* Cl6 Cu1 Ta1 (space group R-3, no. 148): r²SCAN V/N 23 Å³/atom
* Ba1 Ni1 Sb1 Sn2 (space group I4mm, no. 107): r²SCAN formation energy from the elements -0.5 eV atom⁻¹
* Ir2 Si2 Th1 (space group P4/nmm, no. 129): r²SCAN r.m.s. velocity on the Fermi surface 3.89 10⁵ m/s, ωp,mid/ωp,min 2.4
* Ac1 Cr1 O3 (space group Pm-3m, no. 221): r²SCAN+rVV10 effective hole mass mh* along the direction of largest mass 3.50 m0, splitting between the top two valence bands at the VBM 0.00 eV, minimum energy separation to the next conduction band for states near the CBM 0.00 eV, minimum splitting between the top two valence bands near the VBM 0.00 eV
* Y3ThZn4 (space group Im-3m): r²SCAN crystallographic density Dx 6.84 g/cm3, atomization energy per atom 3.34 eV atom⁻¹, density of states at the Fermi energy 0.762 per eV per atom
* SnTaN2 (space group P63/mmc): r²SCAN (remark: the magnetic order is undecided) maximum on-site magnetic moment 0.21 Bohr magnetons, magnitude of the spin polarisation P at the Fermi energy 4 %
* Ag1 Au1 Br2 Cl2 (space group C2/c, no. 15): r²SCAN effective hole mass mh* along the direction of largest mass 10.1 m0, splitting between the top two valence bands at the VBM 0.34 eV, minimum energy separation to the next conduction band for states near the CBM 0.30 eV, minimum splitting between the top two valence bands near the VBM 0.02 eV, average in-plane hole effective mass (r2SCAN) 2.57 m0
* MgMnBr5 (space group P1): r²SCAN+rVV10 total magnetic moment per atom 0.0 μB/atom
* marcasite-type osmium diphosphide (space group Pnnm, no. 58), temperature: 300: GGA-PBEsol PBEsol-BTE ratio of four-phonon to total scattering for heat-transporting modes at T = 300 K 1 %, Λ50 (PBEsol phonon BTE, 300 K) 180.5 nm
* Ca1 Ge1 Sr1 (space group Pnma, no. 62): r²SCAN+rVV10 V/N 30 Å³/atom [experimental value: volume = 30.77 Å³/atom (diffraction)]
* Ca1 Li1 N1 (space group Pnma, no. 62): r²SCAN formation energy from the elements -0.8 eV atom⁻¹ [experimental value: formation enthalpy = -217 kJ/mol (powder, high-temperature oxide melt drop solution calorimetry)]
* wolframite indium tantalate, temperature: 300, grain: 20: Boltzmann equation in PET-MAD, on a structure that the potential relaxed and DFT didn't orientationally averaged κph at T = 300 K from the BTE with MLIP force constants 12.32 W/mK, highest principal lattice thermal conductivity at 300 K from the Peierls–Boltzmann equation with a machine-learned force field 16.06 W/mK, κL along the lowest-κ direction at 300 K (MLIP, BTE) 9.13 W/mK, MLIP-based Boltzmann-transport lattice thermal conductivity anisotropy (highest/lowest direction) at 300 K 1.76, directionally averaged lattice thermal conductivity κL of the isotopically pure crystal at 300 K from the phonon BTE with an ML potential 12.33 W/mK, phonon ⟨Γ/ω⟩ at 300 K (MLIP, BTE) 1.5 %
* NaAg2BiCl6 (space group R-3): r²SCAN+rVV10 total magnetic moment per atom 0.0 μB/atom
* Ca1 Sb1 Te2 (space group P4/mmm, no. 123): GGA-PBEsol total magnetic moment per atom 0.0 μB/atom
* Ba1 Nb1 O6 V1 (space group Pc, no. 7): r²SCAN V/N 14 Å³/atom
* L10 TaIr: r²SCAN total magnetic moment per atom 0.0 μB/atom
* I1 Ir1 Te1 (space group P21/m, no. 11), temperature: 300: r²SCAN+rVV10 LTC in the direction of easiest heat flow at 300 K from the phonon Boltzmann equation at the r2SCAN level 16.77 W/mK, average lattice thermal conductivity κL at 300 K without isotope scattering (Boltzmann transport equation, r2SCAN) 9.94 W/mK, four-phonon contribution to the total scattering rate of heat-carrying phonons at 300 K (BTE, r2SCAN) 6 %, Λ50 at 300 K (phonon BTE, r2SCAN) 49.1 nm
* silver mercury iodide (Ag2HgI4) (space group I-4, no. 82): DD-r²SCANH with spin-orbit coupling calculated band gap 2.4 eV [experimental value: Ag2HgI4 (I-4): band gap = 2.45 eV (nanostructure, diffuse reflectance)]
* B1 Be1 Hf1 Tc1 (space group Amm2, no. 38): r²SCAN crystallographic density Dx 10.50 g/cm3, energy relative to competing phases 54 meV per atom, atomization energy per atom 6.30 eV atom⁻¹, density of states at the Fermi energy 0.07 per eV per atom
* Ba1 Cd1 O2 (space group R-3m, no. 166): r²SCAN+rVV10 formation energy from the elements -1.9 eV atom⁻¹
* double perovskite barium zinc tungstate: r²SCAN formation energy from the elements -2.7 eV atom⁻¹
* Cs2Ti2O5 (space group R-3m): r²SCAN+rVV10 crystallographic density Dx 4.19 g/cm3, energy relative to competing phases 104 meV per atom, atomization energy per atom 5.70 eV atom⁻¹
* Li2 N1 O2 P1 (space group Cmc21, no. 36): r²SCAN+rVV10, for one domain at 0 K unsigned longitudinal piezoelectric modulus d in the c direction 5.2 pC/N
* barium trisulfide (BaS3) (space group P-421m, no. 113): r²SCAN, static, by perturbation theory static Kurtz–Perry effective NLO coefficient dKP 1.94 pm/V, maximum co-polarised NLO coefficient d in the static limit 2.65 pm/V
* Ba1 In2 (space group P6/mmm, no. 191): r²SCAN formation energy from the elements -0.6 eV atom⁻¹
* Cl1 In2 N1 O1 (space group R-3m, no. 166): r²SCAN+rVV10 splitting between the top two valence bands at the VBM 0.00 eV, minimum energy separation to the next conduction band for states near the CBM 1.43 eV, minimum splitting between the top two valence bands near the VBM 0.00 eV, average in-plane me* 0.24 m0
* K1 O4 Sn1 V1 (space group Cmcm, no. 63): r²SCAN+rVV10 total magnetic moment per atom 0.0 μB/atom
* Ni2 P2 Sc1 (space group I4/mmm, no. 139): r²SCAN crystallographic density Dx 5.77 g/cm3, energy relative to competing phases 6 meV per atom, atomization energy per atom 5.03 eV atom⁻¹, density of states at the Fermi energy 0.28 per eV per atom
* Pb1 S3 Zr1 (space group Pnma, no. 62): GGA-PBEsol crystallographic density Dx 5.65 g/cm3
* Cd1 Cu1 P2 Y1 (space group P21/m, no. 11): r²SCAN+rVV10 crystallographic density Dx 5.70 g/cm3, atomization energy per atom 4.18 eV atom⁻¹
* Cs1 Li1 S1 (space group P4/nmm, no. 129), gap: G0W0: the Bethe-Salpeter equation (on r²SCAN's bands, from G0W0's gap) calculated first bright exciton energy (based on the G0W0 gap) 3.98 eV
* Cl1 O2 Tl5 (space group Pm, no. 6): a calculation of effective masses (r²SCAN on HSE06's structure, without spin-orbit coupling) lowest hole effective mass in any crystal direction 0.16 m0, effective hole mass mh* along the direction of largest mass 2.23 m0, splitting between the top two valence bands at the VBM 0.63 eV, minimum energy separation to the next conduction band for states near the CBM 0.02 eV, minimum splitting between the top two valence bands near the VBM 0.51 eV, r2SCAN mean effective mass m* of the heavier carrier type 0.40 m0